Computed values

Within MACE-MPA-0 (machine-learned potential), TaNbP2 (space group P-6m2, hexagonal) is found to have a C44 of 142.6 GPa, a Voigt-Reuss-Hill Poisson ratio ν_VRH of 0.254, an aggregate compressional wave velocity VP of 6.080 km/s, a polycrystalline transverse sound velocity of 3.491 km/s and a θD from the mean sound velocity of 463.2 K. RbKTl4Bi2 (space group R-3m, rhombohedral) was studied in PET-OMat-S (machine-learned potential), where its C44 equals 2.85 GPa and its Voigt-Reuss-Hill Poisson ratio ν_VRH equals 0.430. Experimentally, SnO2 (P42/mnm) has a Poisson's ratio of 0.29 (single crystal, Voigt-Reuss-Hill average of ultrasonic elastic constants) and a Debye temperature of 555 K (single crystal, from elastic constants, from ultrasonic elastic constants). Experimentally, SnO2 (rutile, P42/mnm) has a longitudinal speed of sound of 7.02 km/s and a transverse speed of sound of 3.75 km/s (polycrystal). anatase-type tin dioxide was studied in DFT-PBE, where its C44 equals 39.03 GPa, its Voigt-Reuss-Hill Poisson ratio ν_VRH equals 0.343, its aggregate compressional wave velocity VP equals 5.900 km/s, its polycrystalline transverse sound velocity equals 2.886 km/s and its θD from the mean sound velocity equals 398.7 K. Ca3Ag3SbP2 (space group P-62m) was studied in PET-MAD-S 1.6 (machine-learned potential), where its C44 equals 38.34 GPa, its ω_max(Γ) of the simulation cell equals 251.5 cm^-1, its Voigt-Reuss-Hill Poisson ratio ν_VRH equals 0.255, its aggregate compressional wave velocity VP equals 4.513 km/s, its polycrystalline transverse sound velocity equals 2.587 km/s and its θD from the mean sound velocity equals 307.2 K.